compound; symmetry; observed; theory; cell volume per atom [Å^3/atom]
zinc-blende SnC; F-43m; -; DFT (PBEsol); 15.9
Fe2Co2PdPtMnNi; R3m, #160; -; MACE-MPA-0 (machine-learned potential); 12.9
CSi3; Cm, #8; -; SevenNet-l3i5 (machine-learned potential); 15.4
In4GaAlN6; Cm, #8; -; GFN1-xTB (tight binding); 15.6
Ge; P43212; volume = 20.45 Å³/atom (diffraction); DFT (PBEsol); 20.5
TaZrTe4; P2/m, #10; -; vdW-DF-cx; 28.0
ZrPtSe4; P2/m; -; PET-MAD-S 1.6+D3(BJ) (machine-learned potential); 23.3
Mg6SeTe5; P-3m1; -; PET-MAD-S 1.6+D3(BJ) (machine-learned potential); 24.7
Li2Pd3Pt9Cd2; Fmm2, #42; -; DFT (PBEsol); 14.8
NiSnSb2; R3m; -; PET-OMat-S (machine-learned potential); 28.8
AlGaP2; P-4m2, #115; -; GFN1-xTB (tight binding); 21.9
Ga2BAs3; Cmc21, #36; -; DFT (PBEsol); 19.3
CdZnO2; P-4m2, #115; -; WC; 14.0
GeSiO4; P21212, #18; -; MACE-MPA-0 (machine-learned potential); 8.7
lanthanum gallate (LaGaO3); Imma, #74; LaGaO3 (Pnma): volume = 11.74 Å³/atom (diffraction); MACE-MPA-0 (machine-learned potential); 12.1
hafnia (HfO2); P42/nmc, #137; HfO2 (P21/c): volume = 11.53 Å³/atom (diffraction); MACE-MPA-0 (machine-learned potential); 11.3
PbSO3; Pnma; PbSO3 (P21/m): volume = 14.77 Å³/atom (diffraction); SevenNet-l3i5 (machine-learned potential); 15.5
Cs2PtClF5; I4mm; -; r2SCAN+SOC; 22.1
Ca2TiNbO6; P4/mmm; -; DFT (PBE); 12.4
Ni3SnPbS2; R-3m, #166; -; AM05; 16.5
TaNbAs4; Cm; -; DFT (PBEsol); 17.7
MgZnGe2O6; C2/c, #15; -; SevenNet-l3i5 (machine-learned potential); 11.6
SnPb3; Cm, #8; -; DFT-LDA; 36.1
CdHgMgZnSe4; Aem2; -; PET-MAD-S 1.6 (machine-learned potential); 26.8